Relaxed structures from a DFT study of Hf on C's site in Si2CN4 (Aea2)

They can include metastable forms and reference structures, such as a clean host or a free molecule. Learned potentials proposed many of the starting structures, and made any amorphous part.

A periodic cell (23 C, 1 Hf, 96 N and 48 Si atoms, charge -1, atomic moments summing to 0.6 μB), relaxed in r2SCAN with forces of up to 0.14 eV/Å left:
168
Lattice="0 -13.9259 0 0 0 -14.5487 10.9346 -6.963 -7.2743" pbc="T T T"
N 10.618 -19.549 -21.581
N 10.261 -16.898 -21.077
N 8.627 -7.997 -19.763
Si 8.824 -9.758 -19.522
Si 10.38 -16.697 -19.395
Si 7.638 -18.056 -19.345
C 8.244 -6.906 -19.317
N 10.681 -15.094 -18.955
N 7.893 -5.813 -18.972
C 10.905 -13.913 -18.944
N 7.521 -10.505 -18.661
N 10.285 -10.118 -18.68
N 6.139 -17.638 -18.614
N 8.876 -17.117 -18.625
Si 8.711 -16.688 -16.962
Si 7.699 -11.008 -17.017
Si 4.926 -9.749 -16.973
Si 10.436 -9.746 -17
N 8.08 -12.654 -16.881
Si 5.981 -4.09 -16.942
C 10.911 -20.83 -16.763
C 8.198 -13.854 -16.829
N 10.76 -8.101 -16.79
N 8.313 -15.054 -16.735
N 5.284 -8.111 -16.728
C 5.451 -6.916 -16.738
N 5.628 -5.725 -16.699
N 7.501 -17.658 -16.202
N 10.224 -17.038 -16.207
N 6.185 -10.691 -16.246
N 3.425 -10.141 -16.229
N 8.925 -10.093 -16.228
N 4.773 -3.131 -16.191
Si 6.024 -11.1 -14.578
Si 7.666 -18.045 -14.534
Si 4.927 -16.737 -14.506
Si 10.377 -16.696 -14.525
Si 0.409 -11.147 -14.54
Si 3.222 -9.845 -14.542
Si 8.758 -9.758 -14.544
Si 2.27 -4.239 -14.546
N 5.716 -12.749 -14.385
N 2.893 -5.812 -14.401
N 0.083 -1.512 -14.357
N 10.732 -15.066 -14.25
C 5.504 -13.933 -14.321
N 8.374 -8.134 -14.289
C 2.861 -7.017 -14.348
C 8.216 -6.939 -14.321
N 8.06 -5.745 -14.305
N 5.308 -15.117 -14.204
N 2.855 -8.22 -14.239
N 6.153 -17.717 -13.775
N 8.87 -17.077 -13.771
N 2.001 -10.816 -13.819
N 7.534 -10.732 -13.81
N 4.765 -10.196 -13.82
N 10.267 -10.114 -13.79
N 0.724 -4.142 -13.792
N 3.415 -3.189 -13.771
Si 8.693 -16.763 -12.08
Si 2.149 -11.144 -12.146
Si 7.698 -11.098 -12.128
Si 4.919 -9.831 -12.149
Si 10.429 -9.768 -12.106
Si 0.572 -4.212 -12.092
Si 6.003 -4.192 -12.105
Si 3.284 -2.824 -12.099
C 8.177 -13.937 -11.876
N 8.106 -12.729 -11.873
N 5.286 -8.203 -11.881
N 10.852 -8.15 -11.851
C 5.447 -7.009 -11.904
N 5.594 -5.813 -11.876
N 2.958 -15.128 -11.783
N 8.246 -15.143 -11.826
C 2.708 -13.949 -11.845
N 2.482 -12.766 -11.812
N 0.184 -5.767 -11.557
N 10.226 -17.088 -11.364
N 6.158 -10.778 -11.407
N 0.663 -10.71 -11.37
N 3.404 -10.191 -11.4
N 8.893 -10.096 -11.374
N 2.077 -3.799 -11.352
N 4.804 -3.206 -11.355
N 7.523 -17.811 -11.345
Si 7.68 -18.237 -9.655
Si 4.989 -16.777 -9.681
Si 10.353 -16.774 -9.671
Si 5.996 -11.124 -9.729
Si 0.5 -11.049 -9.695
Si 3.254 -9.787 -9.736
Si 8.807 -9.812 -9.662
C 8.204 -7.084 -9.736
Si 2.235 -4.13 -9.675
C 5.509 -13.958 -9.476
N 5.621 -12.756 -9.486
N 2.915 -8.142 -9.512
C 2.755 -6.947 -9.468
N 5.4 -15.158 -9.408
N 10.542 -15.122 -9.38
N 0.109 -12.672 -9.402
N 2.601 -5.754 -9.363
N 8.723 -8.156 -9.156
N 8.05 -5.919 -9.224
N 2.019 -10.703 -8.952
N 7.492 -10.729 -8.979
N 10.238 -10.469 -8.967
N 4.762 -10.169 -8.979
N 6.157 -17.796 -8.919
N 8.862 -17.205 -8.926
N 0.716 -3.73 -8.947
N 3.456 -3.155 -8.942
Si 8.712 -16.787 -7.262
Si 7.652 -11.171 -7.322
Si 2.18 -11.063 -7.28
Si 10.528 -10.019 -7.309
Si 4.934 -9.784 -7.31
Hf 9.619 -7.217 -7.266
Si 0.561 -4.096 -7.271
Si 3.304 -2.77 -7.277
Si 5.994 -4.166 -7.233
C 8.019 -14.021 -7.119
C 2.742 -13.879 -7.053
N 7.89 -12.825 -7.144
N 5.335 -8.155 -7.093
N 8.103 -15.221 -7.043
N 2.933 -15.068 -7.03
N 2.551 -12.689 -7.018
C 5.427 -6.955 -7.024
C 0 -6.915 -7.025
N 0.203 -5.727 -7.015
N 5.528 -5.76 -6.885
N 8.943 -10.343 -6.562
N 7.532 -17.813 -6.482
N 0.671 -10.7 -6.519
N 6.161 -10.725 -6.543
N 3.418 -10.11 -6.542
N 2.077 -3.724 -6.531
N 4.813 -3.124 -6.507
Si 6.031 -11.013 -4.857
Si 3.255 -9.748 -4.863
Si 2.247 -4.099 -4.862
Si 4.939 -16.659 -4.832
Si 0.518 -11.076 -4.842
C 2.787 -6.914 -4.651
N 5.294 -15.02 -4.591
C 0.032 -13.911 -4.611
C 5.539 -13.839 -4.59
N 0.16 -12.712 -4.598
N 2.884 -8.117 -4.619
N 2.709 -5.71 -4.64
N 5.797 -12.66 -4.532
N 2.038 -10.707 -4.108
N 4.772 -10.101 -4.109
N 0.716 -3.807 -4.122
N 3.426 -3.102 -4.085
Si 0.608 -4.268 -2.463
Si 2.174 -11.076 -2.423
Si 3.251 -2.778 -2.393
N 0.53 -5.944 -2.31
C 2.709 -13.898 -2.174
N 2.549 -12.706 -2.2
C 0.062 -7.051 -2.23
N 2.898 -15.087 -2.116
N 0.692 -10.685 -1.67
N 2.076 -3.803 -1.665

A periodic cell (23 C, 1 Hf, 96 N and 48 Si atoms, charge +1, atomic moments summing to 0.7 μB), relaxed in r2SCAN with forces of up to 0.11 eV/Å left:
168
Lattice="0 -13.9259 0 0 0 -14.5487 10.9346 -6.963 -7.2743" pbc="T T T"
N 10.256 -17.445 -21.084
Si 7.615 -18.16 -19.393
Si 10.403 -16.921 -19.445
Si 8.763 -9.874 -19.443
N 10.791 -15.272 -19.329
N 8.497 -8.211 -19.278
C 8.196 -7.046 -19.223
N 7.89 -5.88 -19.114
N 8.886 -17.225 -18.666
N 10.246 -10.31 -18.664
N 7.5 -10.732 -18.639
Si 8.726 -16.746 -17.016
Si 7.684 -11.076 -16.967
Si 10.416 -9.804 -17.023
Si 4.937 -9.731 -16.975
Si 5.951 -4.086 -16.956
N 8.394 -15.09 -16.867
N 10.83 -8.166 -16.913
C 8.218 -13.898 -16.796
N 8.038 -12.709 -16.674
N 5.221 -8.09 -16.675
C 5.391 -6.894 -16.697
N 5.546 -5.698 -16.651
N 7.468 -17.635 -16.218
N 10.227 -17.107 -16.234
N 6.172 -10.674 -16.221
N 3.437 -10.188 -16.218
N 8.905 -10.093 -16.232
N 4.729 -3.068 -16.224
Si 10.377 -16.703 -14.565
Si 4.828 -16.605 -14.555
Si 8.762 -9.684 -14.561
Si 2.218 -4.286 -14.554
Si 7.604 -17.972 -14.537
Si 0.659 -11.348 -14.539
Si 6.039 -10.997 -14.545
Si 3.276 -9.788 -14.549
N 8.433 -8.033 -14.354
N 10.729 -15.066 -14.348
N 4.802 -14.902 -14.306
Hf 1.853 -14.715 -14.285
C 10.911 -13.875 -14.318
C 5.306 -13.785 -14.321
N 0.961 -13.006 -14.335
N 5.711 -12.66 -14.283
N 2.85 -8.17 -14.333
C 2.9 -6.971 -14.343
C 8.133 -6.864 -14.317
N 2.977 -5.763 -14.298
N 7.824 -5.698 -14.229
N 0.208 -1.674 -14.184
N 6.095 -17.48 -13.798
N 8.867 -17.064 -13.792
N 7.535 -10.636 -13.794
N 4.798 -10.073 -13.792
N 10.257 -10.067 -13.789
N 0.671 -4.231 -13.797
N 3.262 -3.06 -13.831
N 2.101 -10.736 -13.742
Si 8.727 -16.714 -12.104
N 2.638 -15.028 -12.129
Si 2.259 -11.027 -12.063
Si 7.673 -11.046 -12.124
Si 10.412 -9.761 -12.098
Si 4.955 -9.657 -12.121
Si 0.54 -4.357 -12.074
Si 5.938 -4.001 -12.136
Si 3.182 -2.784 -12.108
C 8.201 -13.883 -11.893
N 7.983 -12.696 -11.9
N 5.335 -8.021 -11.91
C 0.071 -7.141 -11.862
C 5.41 -6.817 -11.944
N 5.472 -5.611 -11.932
N 8.412 -15.072 -11.836
C 2.736 -13.827 -11.834
N 10.826 -8.153 -11.783
N 2.792 -12.646 -11.664
N 0.299 -5.973 -11.617
N 7.461 -17.655 -11.38
N 10.225 -17.155 -11.362
N 6.158 -10.646 -11.383
N 8.897 -10.119 -11.353
N 3.436 -10.002 -11.354
N 2.032 -3.791 -11.356
N 4.723 -3.009 -11.385
N 0.712 -10.831 -11.349
Si 7.617 -18.142 -9.728
Si 10.417 -16.895 -9.668
Si 4.929 -16.67 -9.679
Si 0.535 -11.126 -9.662
Si 5.973 -11.055 -9.721
Si 8.75 -9.851 -9.653
Si 3.269 -9.704 -9.662
Si 2.214 -4.105 -9.66
N 7.873 -5.883 -9.573
C 0.034 -13.939 -9.507
C 5.435 -13.867 -9.475
N 5.511 -12.668 -9.532
C 8.189 -7.045 -9.464
N 5.342 -15.067 -9.371
C 2.764 -6.898 -9.386
N 2.66 -5.698 -9.362
N 10.812 -15.283 -9.338
N 0.188 -12.751 -9.334
N 8.494 -8.207 -9.314
N 2.874 -8.097 -9.344
N 6.12 -17.701 -8.965
N 8.896 -17.28 -8.948
N 7.486 -10.8 -8.95
N 2.055 -10.71 -8.95
N 10.216 -10.403 -8.942
N 4.79 -10.073 -8.941
N 0.689 -3.766 -8.936
N 3.402 -3.075 -8.948
Si 8.768 -16.925 -7.272
Si 7.621 -11.263 -7.291
Si 2.209 -11.042 -7.269
Si 10.426 -10.11 -7.257
Si 4.968 -9.759 -7.259
Si 0.523 -4.098 -7.257
Si 5.947 -4.143 -7.281
Si 3.256 -2.741 -7.261
C 8.204 -14.098 -7.081
N 7.883 -12.932 -7.111
N 8.523 -15.263 -7.005
N 2.892 -15.047 -6.976
C 2.74 -13.851 -7.004
N 2.592 -12.657 -6.968
C 5.449 -6.955 -7.023
N 0.156 -5.721 -6.957
N 5.486 -5.75 -7.049
N 5.407 -8.159 -6.935
N 7.475 -17.794 -6.524
N 6.135 -10.801 -6.524
N 0.679 -10.686 -6.541
N 8.89 -10.377 -6.529
N 3.426 -10.064 -6.534
N 2.044 -3.723 -6.528
N 4.769 -3.126 -6.513
Si 0.532 -11.087 -4.879
Si 3.27 -9.704 -4.864
Si 2.209 -4.097 -4.863
Si 4.924 -16.695 -4.834
Si 5.987 -11.085 -4.834
C 0.057 -13.924 -4.609
C 5.455 -13.889 -4.558
N 0.244 -12.734 -4.646
N 2.889 -8.086 -4.582
C 2.794 -6.886 -4.621
N 2.711 -5.683 -4.597
N 5.312 -15.086 -4.519
N 5.588 -12.694 -4.511
N 6.116 -17.7 -4.089
N 2.04 -10.672 -4.132
N 4.78 -10.079 -4.103
N 0.682 -3.821 -4.11
N 3.372 -3.062 -4.089
N 2.772 -12.771 -2.508
Si 2.236 -11.104 -2.494
Si 0.534 -4.295 -2.463
Si 3.184 -2.819 -2.408
C 2.715 -13.936 -2.278
N 0.317 -5.959 -2.292
C 0.086 -7.139 -2.202
N 2.63 -15.125 -1.895
N 0.73 -10.922 -1.685
N 2.031 -3.868 -1.673

A periodic cell (24 C, 96 N and 48 Si atoms), relaxed in r2SCAN with forces of up to 0.11 eV/Å left:
168
Lattice="0 -13.9259 0 0 0 -14.5487 10.9346 -6.963 -7.2743" pbc="T T T"
N 10.77 -8.217 -21.546
N 10.242 -17.184 -21.08
Si 7.654 -18.099 -19.397
Si 10.396 -16.784 -19.415
Si 8.736 -9.818 -19.41
N 10.754 -15.148 -19.205
N 8.381 -8.184 -19.176
C 8.19 -6.994 -19.181
N 7.997 -5.804 -19.128
N 8.89 -17.146 -18.656
N 10.245 -10.182 -18.66
N 7.506 -10.76 -18.647
Si 8.732 -16.748 -16.989
Si 7.662 -11.104 -16.967
Si 4.926 -9.76 -16.974
Si 10.405 -9.79 -16.992
Si 5.989 -4.125 -16.968
N 8.379 -15.112 -16.767
N 10.777 -8.157 -16.764
C 8.194 -13.921 -16.748
N 8.008 -12.731 -16.673
N 5.276 -8.133 -16.699
C 5.449 -6.94 -16.724
N 5.619 -5.748 -16.686
N 7.506 -17.693 -16.225
N 10.243 -17.106 -16.233
N 6.15 -10.72 -16.225
N 3.411 -10.131 -16.229
N 8.892 -10.137 -16.231
N 4.774 -3.147 -16.227
Si 4.922 -16.704 -14.554
Si 10.399 -16.737 -14.559
Si 0.543 -11.163 -14.556
Si 3.245 -9.777 -14.552
Si 8.742 -9.761 -14.556
Si 7.656 -18.044 -14.548
Si 5.991 -11.067 -14.549
Si 2.217 -4.152 -14.546
N 5.268 -15.072 -14.301
N 10.754 -15.108 -14.307
C 5.448 -13.882 -14.314
N 0.215 -12.8 -14.303
N 5.622 -12.69 -14.266
N 2.813 -8.167 -14.285
N 8.417 -8.121 -14.317
C 2.737 -6.963 -14.312
C 8.198 -6.936 -14.318
N 2.662 -5.76 -14.277
N 7.979 -5.751 -14.26
C 0.023 -0.064 -14.317
N 6.147 -17.655 -13.8
N 8.891 -17.098 -13.799
N 2.048 -10.771 -13.803
N 7.507 -10.704 -13.803
N 4.771 -10.096 -13.806
N 10.249 -10.141 -13.798
N 0.691 -3.841 -13.796
N 3.411 -3.151 -13.8
Si 8.732 -16.74 -12.121
Si 2.213 -11.098 -12.121
Si 7.659 -11.092 -12.133
Si 10.408 -9.789 -12.119
Si 4.93 -9.741 -12.129
Si 0.546 -4.183 -12.115
Si 5.983 -4.105 -12.13
Si 3.255 -2.796 -12.122
C 2.738 -13.907 -11.868
C 8.19 -13.92 -11.901
N 7.994 -12.731 -11.899
N 5.309 -8.118 -11.864
C 0.018 -6.997 -11.896
C 5.444 -6.92 -11.9
N 5.576 -5.723 -11.876
N 2.852 -15.106 -11.848
N 8.385 -15.11 -11.846
N 2.624 -12.708 -11.822
N 10.767 -8.163 -11.838
N 0.218 -5.81 -11.804
N 7.503 -17.701 -11.38
N 10.244 -17.122 -11.376
N 0.69 -10.76 -11.375
N 6.149 -10.712 -11.383
N 8.893 -10.155 -11.37
N 3.414 -10.101 -11.379
N 2.054 -3.782 -11.371
N 4.779 -3.125 -11.374
Si 7.648 -18.092 -9.711
Si 10.399 -16.784 -9.696
Si 4.938 -16.715 -9.693
Si 0.537 -11.108 -9.696
Si 5.982 -11.086 -9.712
Si 3.261 -9.753 -9.7
Si 8.737 -9.808 -9.692
Si 2.213 -4.125 -9.691
C 0.008 -13.927 -9.478
C 5.456 -13.904 -9.468
N 5.561 -12.704 -9.479
C 8.19 -6.992 -9.469
N 7.981 -5.805 -9.476
N 10.757 -15.16 -9.399
N 5.349 -15.104 -9.397
N 0.174 -12.734 -9.409
N 8.396 -8.179 -9.404
N 2.874 -8.135 -9.422
C 2.746 -6.936 -9.445
N 2.619 -5.738 -9.404
N 6.143 -17.709 -8.955
N 8.888 -17.16 -8.95
N 7.503 -10.767 -8.954
N 2.05 -10.73 -8.952
N 4.779 -10.108 -8.952
N 0.691 -3.777 -8.951
N 3.417 -3.132 -8.951
N 10.248 -10.196 -8.947
Si 8.735 -16.796 -7.276
Si 2.205 -11.085 -7.277
Si 7.647 -11.148 -7.28
Si 4.941 -9.769 -7.272
Si 10.403 -9.843 -7.271
Si 0.539 -4.137 -7.276
Si 5.981 -4.14 -7.278
Si 3.267 -2.79 -7.271
N 8.397 -15.162 -7.005
N 2.892 -15.096 -6.984
C 8.185 -13.976 -7.05
C 2.741 -13.9 -7.028
N 7.97 -12.789 -7.037
N 2.591 -12.705 -7.008
N 5.344 -8.155 -6.984
C 0.004 -6.954 -7.044
C 5.457 -6.955 -7.032
N 0.189 -5.764 -6.995
N 5.569 -5.755 -7.016
N 7.504 -17.744 -6.526
N 6.143 -10.758 -6.525
N 0.687 -10.732 -6.531
N 8.885 -10.205 -6.531
N 3.42 -10.112 -6.529
N 2.05 -3.763 -6.53
N 4.783 -3.153 -6.524
Si 0.533 -11.11 -4.861
Si 3.257 -9.763 -4.852
Si 2.209 -4.132 -4.858
Si 4.938 -16.733 -4.845
Si 5.985 -11.102 -4.845
N 5.328 -15.114 -4.569
C 5.456 -13.916 -4.598
N 0.173 -12.74 -4.617
N 5.583 -12.717 -4.564
N 2.859 -8.147 -4.569
C 2.736 -6.949 -4.617
N 2.611 -5.751 -4.605
C 0.004 -0.007 -4.62
N 6.148 -17.714 -4.1
N 2.046 -10.747 -4.108
N 4.777 -10.112 -4.105
N 0.692 -3.798 -4.101
N 3.419 -3.161 -4.102
Si 2.211 -11.115 -2.434
Si 0.543 -4.181 -2.43
Si 3.253 -2.815 -2.426
C 2.733 -13.93 -2.194
N 2.626 -12.73 -2.182
C 0.013 -7.008 -2.186
N 0.206 -5.818 -2.188
N 2.84 -15.129 -2.146
N 0.688 -10.791 -1.683
N 2.051 -3.804 -1.677

A periodic cell (11 C, 1 Hf, 48 N and 24 Si atoms), relaxed in r2SCAN with forces of up to 0.13 eV/Å left:
84
Lattice="10.9346 0 0 5.4673 -6.963 -7.2743 5.4673 6.963 -7.2743" pbc="T T T"
C 16.299 0.076 -14.292
N 13.573 -1.029 -12.188
N 19.356 -1.169 -12.029
C 19.176 0.021 -11.972
C 13.627 0.175 -11.891
N 18.995 1.214 -11.856
N 13.664 1.349 -11.659
Si 7.638 -4.125 -9.761
Si 13.116 -4.159 -9.688
Si 10.371 -2.858 -9.731
Si 15.859 -2.848 -9.662
Si 11.386 2.817 -9.677
Si 16.891 2.766 -9.709
Si 8.642 4.157 -9.672
N 10.707 -1.201 -9.56
Si 14.165 4.139 -9.601
C 10.821 0.001 -9.519
N 16.663 1.107 -9.546
C 16.448 -0.071 -9.445
N 10.931 1.203 -9.433
N 16.247 -1.251 -9.296
N 17.077 -3.863 -8.963
N 11.608 -3.764 -8.934
N 8.877 -3.254 -8.933
N 14.338 -3.205 -8.941
N 7.458 3.148 -8.928
N 12.903 3.139 -8.929
N 15.642 3.611 -8.914
N 10.178 3.851 -8.949
Si 6.116 -4.321 -7.255
Si 11.442 -4.075 -7.25
Si 14.238 -2.889 -7.256
Si 8.729 -2.775 -7.276
Si 7.641 2.726 -7.256
Si 13.003 2.72 -7.26
Si 10.299 4.211 -7.274
N 8.418 -1.12 -7.21
Si 15.86 3.898 -7.212
N 6.455 -5.922 -7.126
C 8.416 0.073 -7.121
N 11.053 -5.707 -6.979
N 13.993 -1.226 -6.979
C 13.58 -0.091 -7.029
N 13.152 1.042 -7.031
N 8.457 1.279 -6.995
N 10.553 5.861 -6.995
Hf 7.108 6.228 -7.044
N 5.474 5.37 -6.796
N 8.713 3.937 -6.553
N 12.954 -3.761 -6.507
N 15.702 -3.412 -6.513
N 10.241 -3.093 -6.497
N 6.082 2.724 -6.528
N 11.499 3.236 -6.525
N 14.293 3.557 -6.52
N 7.499 -3.578 -6.427
Si 4.911 -2.88 -4.883
Si 14.184 4.132 -4.916
Si 13.107 -4.133 -4.836
Si 7.674 -3.988 -4.789
Si 10.396 -2.721 -4.811
N 5.308 -1.241 -4.762
Si 5.966 2.677 -4.812
Si 11.372 2.929 -4.839
Si 8.62 4.24 -4.842
N 10.855 -1.102 -4.581
C 10.908 0.107 -4.578
C 5.52 -0.077 -4.544
N 10.973 1.312 -4.513
N 5.738 1.083 -4.269
N 6.124 -3.783 -4.063
N 11.587 -3.755 -4.091
N 3.372 -3.116 -4.079
N 7.457 3.235 -4.083
N 12.885 3.314 -4.113
N 4.716 3.666 -4.109
N 10.155 3.934 -4.109
N 8.87 -3.01 -4.038
N 2.683 1.167 -2.61
C 2.674 0.017 -2.303
N 8.029 1.174 -2.193
C 8.196 -0.017 -2.091
N 2.642 -1.169 -1.899
N 8.351 -1.207 -1.941

A periodic cell (11 C, 1 Hf, 48 N and 24 Si atoms), relaxed in r2SCAN with forces of up to 0.34 eV/Å left:
84
Lattice="10.9346 0 0 5.4673 -6.963 -7.2743 5.4673 6.963 -7.2743" pbc="T T T"
C 16.299 0.093 -14.305
N 13.572 -1.028 -12.185
N 19.371 -1.148 -12.027
C 19.174 0.039 -11.978
C 13.636 0.176 -11.899
N 18.969 1.229 -11.871
N 13.675 1.355 -11.691
N 15.633 -3.016 -11.387
Si 7.647 -4.116 -9.769
Si 13.13 -4.138 -9.693
Si 10.38 -2.848 -9.739
Si 15.869 -2.826 -9.667
Si 11.391 2.826 -9.682
Si 16.893 2.786 -9.716
Si 8.646 4.162 -9.682
N 10.71 -1.192 -9.563
N 16.622 1.133 -9.566
Si 14.166 4.158 -9.609
C 16.453 -0.051 -9.461
C 10.832 0.009 -9.522
N 10.949 1.21 -9.436
N 16.298 -1.238 -9.31
N 17.084 -3.852 -8.979
N 14.343 -3.168 -8.951
N 10.179 3.86 -8.952
N 11.615 -3.759 -8.944
N 8.889 -3.252 -8.944
N 7.463 3.156 -8.931
N 12.906 3.157 -8.935
N 15.649 3.644 -8.926
Si 6.121 -4.296 -7.268
Si 11.463 -4.064 -7.26
Si 14.25 -2.852 -7.264
Si 8.74 -2.778 -7.287
Si 7.643 2.73 -7.259
Si 13.016 2.748 -7.265
Si 10.292 4.231 -7.279
N 8.445 -1.122 -7.211
Si 15.866 3.908 -7.221
N 6.447 -5.898 -7.124
C 8.42 0.07 -7.125
N 11.138 -5.711 -6.976
N 14.019 -1.188 -6.981
C 13.59 -0.058 -7.025
N 13.148 1.07 -7.021
N 8.444 1.276 -7.004
N 10.46 5.901 -7.027
Hf 7.118 6.265 -7.047
N 5.493 5.379 -6.815
N 8.711 3.946 -6.555
N 12.966 -3.724 -6.514
N 15.713 -3.384 -6.523
N 10.245 -3.107 -6.502
N 6.087 2.739 -6.525
N 11.515 3.282 -6.534
N 14.301 3.589 -6.518
N 7.511 -3.576 -6.434
Si 4.922 -2.873 -4.888
Si 11.376 2.947 -4.854
Si 14.19 4.151 -4.91
Si 13.114 -4.111 -4.846
Si 7.684 -3.977 -4.794
Si 10.404 -2.708 -4.822
N 5.322 -1.236 -4.756
Si 5.974 2.681 -4.81
Si 8.63 4.247 -4.844
N 10.848 -1.083 -4.616
C 10.909 0.124 -4.605
C 5.527 -0.071 -4.537
N 10.983 1.328 -4.537
N 5.739 1.09 -4.262
N 6.131 -3.781 -4.069
N 11.598 -3.73 -4.094
N 3.384 -3.108 -4.085
N 7.468 3.24 -4.09
N 12.887 3.325 -4.12
N 4.726 3.678 -4.119
N 8.88 -2.998 -4.045
N 2.672 1.169 -2.603
C 2.669 0.016 -2.306
N 8.068 1.203 -2.179
C 8.211 0.007 -2.094
N 8.341 -1.188 -1.959
N 2.635 -1.169 -1.904

A periodic cell (11 C, 1 Hf, 48 N and 24 Si atoms, charge +2), relaxed in r2SCAN with forces of up to 0.18 eV/Å left:
84
Lattice="10.9346 0 0 5.4673 -6.963 -7.2743 5.4673 6.963 -7.2743" pbc="T T T"
C 16.462 -0.095 -14.28
N 13.713 -1.221 -11.931
C 13.657 -0.017 -11.921
N 13.604 1.185 -11.852
C 19.11 -0.008 -11.762
N 19.316 -1.199 -11.715
N 18.884 1.177 -11.733
Si 14.063 4.183 -9.759
Si 7.633 -4.19 -9.664
Si 13.245 -4.117 -9.661
Si 15.882 -2.659 -9.677
Si 11.503 2.693 -9.675
Si 16.944 2.936 -9.718
Si 8.811 4.096 -9.674
Si 10.455 -2.933 -9.648
N 16.25 -1.009 -9.426
C 11.017 -0.134 -9.388
C 16.288 0.198 -9.414
N 11.249 1.051 -9.411
N 10.793 -1.318 -9.299
N 16.311 1.417 -9.344
N 17.051 -3.738 -8.953
N 15.702 4.096 -9
N 11.69 -3.942 -8.937
N 8.936 -3.373 -8.922
N 14.375 -3.055 -8.914
N 13.012 3.155 -8.901
N 7.489 3.273 -8.924
N 10.275 3.642 -8.907
N 16.197 5.467 -8.287
Si 8.746 -2.871 -7.278
Si 7.668 2.81 -7.265
N 5.469 -5.73 -7.163
Si 11.511 -4.237 -7.24
Si 5.946 -4.121 -7.216
Si 14.199 -2.766 -7.212
Si 13.184 2.815 -7.209
Si 10.438 4.048 -7.24
Si 15.872 4.176 -7.206
N 8.416 -1.215 -7.128
C 8.165 -0.035 -7.134
N 7.905 1.148 -7.101
N 10.843 5.671 -7.019
N 11.153 -5.861 -6.947
N 13.713 -1.173 -6.906
C 13.705 0.031 -6.948
N 13.696 1.24 -6.917
N 7.501 -3.781 -6.515
N 13.025 -3.831 -6.507
N 10.272 -3.234 -6.535
N 15.736 -3.053 -6.483
N 11.641 3.068 -6.462
N 6.171 3.258 -6.476
N 8.921 3.705 -6.496
N 14.359 3.886 -6.476
Si 7.678 -4.187 -4.862
Si 10.399 -2.821 -4.886
Si 13.17 -4.155 -4.825
Si 4.982 -2.815 -4.795
Si 6.033 2.799 -4.803
Si 11.461 2.826 -4.77
Si 8.744 4.148 -4.842
Si 14.222 4.154 -4.763
N 10.685 -1.131 -4.693
C 10.846 0.048 -4.551
N 5.684 1.17 -4.587
C 5.526 -0.025 -4.545
N 5.378 -1.215 -4.423
N 10.975 1.23 -4.23
N 6.182 -3.842 -4.066
N 11.656 -3.683 -4.099
N 3.455 -3.193 -4.068
N 8.892 -3.178 -4.112
N 7.569 3.132 -4.067
N 13.015 3.112 -4.067
N 4.813 3.757 -4.059
N 10.28 3.889 -4.077
N 8.055 -1.15 -2.359
C 8.208 0.034 -2.274
C 2.666 -0.07 -2.153
N 3.146 -1.158 -2.141
N 2.05 1.014 -2.102
N 8.524 1.226 -2.115
Hf 10.79 0.557 -1.59

A periodic cell (11 C, 1 Hf, 48 N and 24 Si atoms, charge -2), relaxed in r2SCAN with forces of up to 0.20 eV/Å left:
84
Lattice="10.9346 0 0 5.4673 -6.963 -7.2743 5.4673 6.963 -7.2743" pbc="T T T"
C 16.379 0.014 -14.314
Hf 10.937 -0.185 -12.837
C 19.789 0.299 -12.221
N 9.036 -1.018 -11.983
N 13.554 -1.215 -11.903
N 18.74 1.005 -11.9
C 13.664 -0.005 -11.714
N 13.614 1.181 -11.512
Si 10.461 -2.836 -9.757
Si 14.148 4.042 -9.784
Si 13.146 -4.214 -9.714
Si 7.714 -4.07 -9.708
Si 15.889 -2.867 -9.664
N 11.025 -1.216 -9.666
Si 11.425 2.841 -9.695
Si 16.895 2.801 -9.715
Si 8.693 4.162 -9.733
C 10.989 -0.008 -9.542
N 16.27 -1.237 -9.4
C 16.448 -0.039 -9.431
N 10.985 1.195 -9.437
N 16.618 1.152 -9.381
N 11.636 -3.818 -8.965
N 14.355 -3.228 -8.963
N 8.938 -3.076 -8.976
N 7.464 3.241 -8.958
N 15.64 3.713 -8.986
N 17.11 -3.86 -8.915
N 12.937 3.127 -8.936
N 10.2 3.802 -8.937
Si 11.467 -4.14 -7.28
Si 14.183 -2.862 -7.281
Si 8.861 -2.597 -7.315
N 8.898 -0.901 -7.298
Si 13.124 2.814 -7.256
Si 7.619 2.92 -7.283
Si 10.389 4.162 -7.266
Si 15.83 4.264 -7.336
Si 6.149 -4.053 -7.163
N 16.237 5.852 -7.187
N 13.746 -1.227 -7.085
C 13.616 -0.027 -7.053
C 8.436 0.2 -7.148
N 10.968 -5.746 -7.046
N 13.477 1.171 -6.969
N 8.013 1.311 -6.954
N 10.832 5.772 -6.987
N 6.106 3.211 -6.551
N 12.985 -3.846 -6.541
N 7.555 -3.267 -6.518
N 15.695 -3.166 -6.545
N 10.314 -3.11 -6.542
N 11.583 3.157 -6.52
N 14.32 3.8 -6.54
N 8.861 3.864 -6.523
N 6.395 -5.399 -6.174
Si 7.497 -4.287 -5.048
Si 13.104 -4.301 -4.856
Si 4.875 -2.864 -4.85
Si 5.997 2.767 -4.905
Si 14.26 4.287 -4.878
Si 10.353 -2.847 -4.834
Si 11.482 2.852 -4.829
Si 8.696 4.146 -4.836
C 5.413 -0.042 -4.66
N 5.704 1.127 -4.675
N 5.112 -1.204 -4.59
C 10.945 0.008 -4.562
N 10.703 -1.176 -4.548
N 11.191 1.199 -4.526
N 8.833 -3.277 -4.17
N 11.594 -3.812 -4.115
N 6.137 -3.714 -4.054
N 3.374 -3.259 -4.105
N 7.514 3.12 -4.119
N 12.967 3.36 -4.09
N 4.789 3.677 -4.113
N 10.223 3.803 -4.091
N 8.247 -1.279 -2.276
N 2.906 -1.142 -2.259
C 2.802 0.06 -2.292
N 2.734 1.268 -2.301
C 8.156 -0.081 -2.246
N 8.043 1.125 -2.173
